{"formula": "CaLu2O4", "sg": "Fd-3m, No. 227", "measured": "CaLu2O4 (Pnma): volume 13.29 Å³/atom (diffraction)", "xc": "GGA-PBEsol", "mean atomic volume [Å³/atom]": 14.7}
{"formula": "TaVNi6", "sg": "Cmmm, No. 65", "xc": "SevenNet-0 (machine-learned potential)", "mean atomic volume [Å³/atom]": 11.8}